DFT results

HSE06@PBE predicts that a two-dimensional (2D) nanosheet of lead sulphate (at the lattice parameters of SnSO₄) has a calculated VBM–CBM gap of 5.9 eV. DFT-PBEsol gives dibarium stannate (Pnma) a lowest zone-centre optic mode frequency (negative when imaginary) of -72.94 cm^-1. DFT-PBEsol gives ThCr2Si2-type BaCo₂As₂ (ferromagnetic) an average DOS within approximately ±0.4 eV of the Fermi level of 0.798 states/eV per atom, an electron spin polarization in an energy window around EF of 16.31 % and a largest single-site spin moment (m_max) of 0.484 μ_B. SevenNet-l3i5 (machine-learned potential) gives Fe3Co3Zn2C2 (P4mm) (+2% biaxial strain in the (001) plane) an average volume per atom of 11 Å3/atom. DFT-PBE gives NbW₃ intermetallic (Fm3̄m) a bulk modulus of 272 GPa. MACE-MPA-0 (machine-learned potential) gives zinc-blende cadmium(II) oxide (-1% (110) biaxial strain) an average volume per atom of 17 Å3/atom. In the lab, unstrained CdO (Fm-3m) shows a volume of 12.94 Å³/atom (diffraction). DFT-r2SCAN predicts that Al₂TeSe (R3m) has a CBM effective mass of 0.37 mₑ. HSE06@PBE predicts that Ge₃Si₃N₈ (Pm) has a calculated VBM–CBM gap of 4.8 eV. DFT (LDA) predicts that MgZnO2 (P3m1) (+2% biaxial strain in the (0001) plane, other dimensions held) has a calculated VBM–CBM gap of 1.4 eV. In experiments on Mg0.5Zn0.5O (alloy), the band gap is 4.5 eV (film, metastable solid solution). PW91 gives infinite-layer CaCoO₂ (P4/mmm) (-2% axial strain in the [100] direction) a total magnetic moment per atom of 0.4 μ_B/atom. DFT-PBEsol predicts that TaNbO4 (P21/c) (-3% uniaxial strain along [100]) has an average DOS within approximately ±0.4 eV of the Fermi level of 0.438 states/eV per atom, a strain energy Es of 5.808 meV per atom and a σ (uniaxial, tension positive) of -4.843 GPa. TPSS gives a two-dimensional (2D) nanosheet of titania (remark: without LO-TO splitting) a highest optical phonon frequency at Γ of 631 cm^-1. DFT-PBE gives indium aluminum nitride (InAlN₂) (P3m1) a formation energy of -0.5 eV per atom. DFT-PBE predicts that Ca₃GeAs (Pm3̄m) has a bulk modulus of 32 GPa. GFN1-xTB (tight binding) predicts that NbWSSe₃ (P3m1) has a bulk modulus of 52 GPa. HSE06@PBE gives lutetium bismuth aluminum oxide (LuBiAl₂O₆) (Fm3̄m) a calculated minimum direct band gap of 4.077 eV.